Calculated properties

- NbMoS4 [P-6m2], +1.5% uniaxial strain along [11-20]: PBE+D3(BJ) volume 18.1 Å³ per atom
- ordered In0.5Ga0.5As [P3m1], -0.5% equibiaxial strain in (0001): PET-OMat-S (machine-learned potential) volume 26.5 Å³ per atom
- CoZn5O6 [P3m1]: CHGNet 0.3.0 (machine-learned potential) volume 12.4 Å³ per atom
- WMo [Cmmm], -2% biaxial strain in the (100) plane: EAM (force field) volume 15.4 Å³ per atom
- KCdSb [P4/nmm]: vdW-DF-cx volume 31.6 Å³ per atom
- bcc Rb: AM05 volume 91.6 Å³ per atom; vs measured: volume = 88.14 Å³/atom (77 K, diffraction)
- NiCuAl2 [P-6m2]: rSCAN volume 12.7 Å³ per atom
- La3TiSc2O9 [Cmmm]: r2SCAN meta-GGA volume 13.1 Å³ per atom